DFT results

CsTlNiSe2 (Imm2) by r²SCAN+rVV10 → calculated bandgap 0.37 eV
Pd2Pt2CoNi (P4mm, #99), 1:1 superlattice by hybrid DFT (HSE06) → electronic density of states near the Fermi level (within about 0.4 eV) 0.347 states/eV per atom, DOS spin polarization near E_F -28.71 %, largest local magnetic moment (spin contribution) 2.420 μ_B
AmOBr (P4/nmm, #129) by DFT (PBEsol) → D_calc 9.270 g cm⁻³, nearest-neighbor distance averaged over all atoms 2.575 Å, lattice parameter along the a axis 3.881 Å, unit-cell parameter c 8.064 Å, mean bond length at the Br site for 13-fold coordination 3.458 Å; vs experimental value: a = 3.982, c = 7.644 Å (diffraction)
MnFeCo6Ga4 (Cmmm, #65), 1:1 superlattice by DFT (LDA) (remark: doubtful: it includes the strain energy of another functional's geometry) → formation energy per atom -0.24 eV/atom
InN (F-43m, #216) by DFT (r2SCAN) → empirical Vickers hardness estimate 8.353 GPa, polycrystalline longitudinal sound velocity 5.590 km/s, transverse acoustic velocity v_T in polycrystalline form 2.846 km/s, Debye temperature (elastic) 379.5 K; vs experimental value: InN (P63mc): Debye temperature 660 K (calorimetric, fit over narrow temperature range, heat capacity Debye fit); InN (wurtzite, P63mc): Knoop hardness 1140 kgf/mm²
CaCo2SiGe (I4mm, #107) by DFT (LDA) (remark: doubtful: it includes the strain energy of another functional's geometry) → formation energy per atom -0.64 eV/atom
GdScCu4 (Pmma, #51), 1:1 superlattice by PET-OMat-S (machine-learned potential) → formation energy per atom -0.23 eV/atom
Zr2Mn2Zn6CuHg (R3m), 1 + 1 superlattice by hybrid DFT (HSE06) → electronic density of states near the Fermi level (within about 0.4 eV) 0.455 states/eV per atom, DOS spin polarization near E_F -62.00 %, largest local magnetic moment (spin contribution) 3.943 μ_B
CuAu-ordered CuInS2 (P-4m2) by DFT (PBEsol) → incompressibility 77 GPa; vs experimental value: CuInS2 (chalcopyrite, I-42d): bulk modulus 71.1 GPa
LaFI2, sheet, parallel bilayer, I-on-I stacking by vdW-DF-cx → E_vac − E_VBM 6.50 eV
TaNbCrMoC2 (P3m1, #156), 1:1 superlattice by DFT (r2SCAN) → calculated bandgap 0.00 eV
Zr4Ag (I4/mmm, #139) by DFT (PBEsol) → formation energy per atom -0.07 eV/atom
KCuC2 (P42/mmc, #131) by hybrid DFT (HSE06) → median energy of optical transitions 6.819 eV
Ru2Ni4Al2C (P4/mmm, #123) by hybrid DFT (HSE06) → calculated bandgap 0.00 eV
PtCu3 (Pm-3m) by RPA@r²SCAN → formation energy per atom -0.16 eV/atom; vs experimental value: formation enthalpy -43.19 kJ/mol (powder, direct synthesis calorimetry)
Ga2Al2PAs3 (Pmm2, #25) by DFT (PBEsol) → atomic volume 22.1 A^3/atom